Calculated properties

We ran GGA-PBEsol on a film, in (110) orientation, of Sc$_{2}$NiAl (thickness ~9 Å, Mg replacing the outermost Al atoms) and found that its vacuum work function is 3.9 eV.
We ran r²SCAN on tetragonal RuRh$_{3}$ (No. 139) and found that its density of electronic states g(E) within roughly 0.2 eV on either side of the Fermi level is 1.191 states/eV per atom and its average v$_{F}$ is 5.026 10⁵ m/s.
When monoclinic Cd$_{4}$S$_{3}$Se(010) (No. 12) (film 9.6 angstroms in thickness) is calculated with BEEF-vdW, the vacuum work function is 5.2 eV.
We ran r²SCAN on a neutral vacancy on the P sublattice (V$_{\mathrm{P}}$) (next to 4 Ga) in orthorhombic InGa$_{3}$P$_{2}$As$_{2}$ (No. 38) (calculated in a cell of 32 atoms) and found that its average nearest-neighbor outward relaxation at the defect site is -0.031 angstrom and its maximum host-atom displacement is 0.585 angstrom.
When Sc substituting for La in La2RhPt3Si4 (C222) (1 in 6) is calculated with HSE06, the energy of substitution is 0.9 eV.
When Zr2S3 (P-31c) is calculated with LDA, the density of electronic states g(E) within roughly 0.4 eV on either side of the Fermi level is 0.467 states/eV per atom.
We ran GGA-PBEsol on half-Heusler ErAuPb and found that its unit cell dimension a is 6.778 angstrom. In the lab, it shows a = 6.694 Å.
When orthorhombic V$_{4}$Ni$_{2}$P$_{3}$ (No. 38) is calculated with HISS, the calculated energy band gap is 0.0 eV.
We ran LDA on a Sb dopant on a Si site (Sb$_{\mathrm{Si}}$) (site 3 of 5) in monoclinic Ge$_{3}$Si$_{5}$ (No. 10) (1/20 substitution) and found that its energy of substitution is 0.9 eV.
We ran r²SCAN on 2H-CuAlO2 (P63/mmc) and found that its unit cell dimension a is 2.843 angstrom and its lattice constant c is 11.32 angstrom. As measured, CuAlO2 (P63/mmc) has a = 2.863, c = 11.314 Å (delafossite, 2H).
When a neutral vacancy on the Zn sublattice (V$_{\mathrm{Zn}}$) in cubic Y$_{4}$ZnSe$_{3}$ (No. 221) (calculated in a cell of 32 atoms) is calculated with r²SCAN, the average nearest-neighbor outward relaxation at the defect site is 0.088 angstrom and the maximum host-atom displacement is 0.088 angstrom.
We ran GGA-PBEsol on a film, in (110) orientation, of AuAg$_{4}$ (around 9 Å thick, {210} surface in the parent cubic setting, substitutional Cu on the outermost Ag sites) (remark: doubtful) and found that its density of electronic states g(E) within roughly 0.2 eV on either side of the Fermi level is 0.326 states/eV per atom.
We ran GGA-PBEsol on orthorhombic Zr$_{3}$GeO(110) (No. 63) (film 6.7 angstroms in thickness) and found that its surface energy is 2.0 J/m^2.
We ran PBEsol+D3(BJ) on hexagonal Cu$_{3}$Ge(10$\bar{1}$0) (No. 194) (film 13.6 angstroms in thickness) and found that its calculated energy band gap is 0.0 eV.
We ran PET-OMat-S (machine-learned potential) on monoclinic NbW$_{4}$ (No. 12) (remark: without LO-TO splitting) and found that its ω$_{max}$(Γ) is 240 cm-1.
When monoclinic InGa$_{3}$Al$_{2}$As$_{6}$ (No. 6) is calculated with HSE06, the calculated widest band gap in the vicinity of the Fermi level is 1.296 eV and the calculated energy gap between occupied and unoccupied states is 1.296 eV.
We ran r2SCAN+rVV10 on cubic W$_{6}$PtAl (No. 200) (remark: doubtful: it includes the strain energy of another functional's geometry) and found that its enthalpy of formation is -0.1 eV atom⁻¹.
When rhombohedral Ga$_{5}$N$_{2}$P$_{2}$Sb(11$\bar{2}$0) (No. 160) (film 3.6 angstroms in thickness) is calculated with GGA-PBEsol, the ionization energy is 5.3 eV.
We ran rev-vdW-DF2 on monoclinic Zr$_{5}$P$_{2}$Se$_{4}$ (No. 12) and found that its density of electronic states g(E) within roughly 0.4 eV on either side of the Fermi level is 0.348 states/eV per atom.
We ran GGA-PBEsol on hexagonal Sc$_{3}$FeIn$_{3}$Ge$_{2}$(10$\bar{1}$0) (No. 189) (film 6.1 angstroms in thickness) and found that its surface energy is 1.2 J/m^2.
We ran optB86b-vdW on orthorhombic VW$_{2}$GeSi$_{5}$(010) (No. 42) (film 20.4 angstroms in thickness) and found that its density of electronic states g(E) within roughly 0.2 eV on either side of the Fermi level is 0.472 states/eV per atom.
When a P dopant on a Ge site (P$_{\mathrm{Ge}}$) (next to 4 Ge) in trigonal GeSi$_{2}$ (No. 164) (1/16 substitution) is calculated with WC (remark: doubtful: it includes the strain energy of another functional's geometry), the energy of substitution is 0.2 eV.
When La2Se3S (Imm2) is calculated with HSE06, the ρ is 5.234 g/cm^3, the average nearest-neighbor distance ⟨d$_{NN}$⟩ is 2.699 angstrom, the unit cell dimension a is 4.294 angstrom, the cell parameter along the b axis is 13.76 angstrom, the lattice constant c is 5.873 angstrom and the avg. NN distance (Se) is 2.699 angstrom.
When Ta substituting for Pb in β-PbO (Pbcm) (1 in 16) is calculated with PET-OMat-S (machine-learned potential) (remark: doubtful: it includes the strain energy of another functional's geometry), the energy of substitution is -1.3 eV.
When a neutral Si-on-Ni antisite (Si$_{\mathrm{Ni}}$) in orthorhombic Hf$_{2}$NiSi$_{3}$ (No. 69) (36-atom host supercell, chemical potentials taken from the elemental phases) is calculated with r²SCAN, the ΔE$_{f}$ is 3.4 eV.
When tetragonal La$_{5}$As$_{4}$Bi (No. 139) is calculated with PET-OMat-S (machine-learned potential), the shear modulus (VRH average) is 32.64 GPa, the Young's modulus (Voigt–Reuss–Hill average) is 82.89 GPa, the elastic constant C$_{11}$ is 100.4 GPa, the elastic constant C$_{12}$ is 56.63 GPa, the elastic constant C$_{13}$ is 21.87 GPa and the elastic constant C$_{33}$ is 138.4 GPa.
We ran r²SCAN on an In dopant on a Mo site (In$_{\mathrm{Mo}}$) in orthorhombic MoP$_{2}$ (No. 36) (x_In = 12.5%) and found that its unit cell dimension a is 3.238 angstrom, its cell parameter along the b axis is 11.28 angstrom, its lattice constant c is 5.041 angstrom, its average of the 7 shortest interatomic distances from the doping site is 2.694 angstrom and its change in cell volume per atom is 3.970 %.
We ran MS0 on orthorhombic Au$_{4}$In$_{3}$Sb (No. 25) and found that its enthalpy of formation is -0.2 eV atom⁻¹.
We ran MS-B86bl on tetragonal Y$_{2}$BiO$_{2}$ (No. 139) and found that its density of electronic states g(E) within roughly 0.4 eV on either side of the Fermi level is 0.121 states/eV per atom.
We ran r²SCAN on a Li dopant on a Cu site (Li$_{\mathrm{Cu}}$) (4-fold site) in orthorhombic La$_{2}$PdCu$_{3}$Al$_{4}$ (No. 21) (1/9 substitution) and found that its density of electronic states g(E) within roughly 0.4 eV on either side of the Fermi level is 0.619 states/eV per atom.
When a neutral Ga vacancy (site 6 of 7) in Ga7PAs2Sb4 (Imm2) (28-atom cell, from the pure elements) is calculated with vdW-DF-C09 (remark: doubtful: it includes the strain energy of another functional's geometry), the ΔE$_{f}$ is 2.9 eV.
We ran HSE06 on the (010) surface of Ba2HfOS3 (Immm) (5.0 Å film) and found that its ionization energy is 5.3 eV.